First-principles data

* (100)-oriented AgAuS surface [Cmcm], 8.9 Å thick: HSE06@PBE valence band maximum below the vacuum level 6.0 eV
* Rb4AlGa3O8 [P-4m2]: DFT-PBE (remark: doubtful: it includes the strain energy of another functional's geometry) energy relative to the composition-weighted average of RbAlO$_{2}$ and RbGaO$_{2}$ in their Fd$\bar{3}$m forms 0.110 meV per atom
* (110)-oriented zinc blende boron phosphide surface [F$\bar{4}$3m], 11.3 Å thick: r²SCAN+rVV10 specific surface energy 2.3 J m-2
* (100)-oriented monoclinic GaAlO$_{3}$ surface, 11.7 Å thick: HSE06@PBE computed band gap 5.0 eV; vs experiment: GaAlO3 (alloy, R-3c): band gap 6.45 eV (film, XPS energy-loss onset)
* In$_{2}$Al$_{2}$As$_{3}$Sb [Amm2]: PET-OMAD-S (machine-learned potential) aggregate shear-wave velocity V$_{S}$ 2.354 km/s, θ$_{D}$^el 260.9 K
* AlGaN2 [P3m1]: DFT (LDA) computed largest energy gap near the Fermi level 2.816 eV, computed HOMO-LUMO gap 2.816 eV
* TiSi [Cmmm], (100) surface, 14.5 Å film: DFT-PBE workfunction 3.8 eV
* (100)-oriented TaV surface [Cmmm], 9.6 Å thick: SCAN workfunction 3.8 eV
* SnGeSeTe [Pm], sheet, 1 layer: DFT (LDA) computed minimum direct band gap 0.654 eV
* MgSn$_{2}$GeO$_{4}$ [Pm], two-dimensional (2D) nanosheet, 1 ML: rVV10 (remark: doubtful) electron effective mass m* 0.66 mₑ
* chromium (Cr) [Im$\bar{3}$m]: rev-vdW-DF2 volume 11 Å³/atom; vs experiment: volume 11.99 Å³/atom (diffraction)
* ScIn$_{2}$Al$_{3}$N$_{6}$ [P3m1], neutral O$_{\mathrm{i}}$, 36-site supercell: DFT-PBEsol computed largest energy gap near the Fermi level 0.930 eV, computed HOMO-LUMO gap 0.930 eV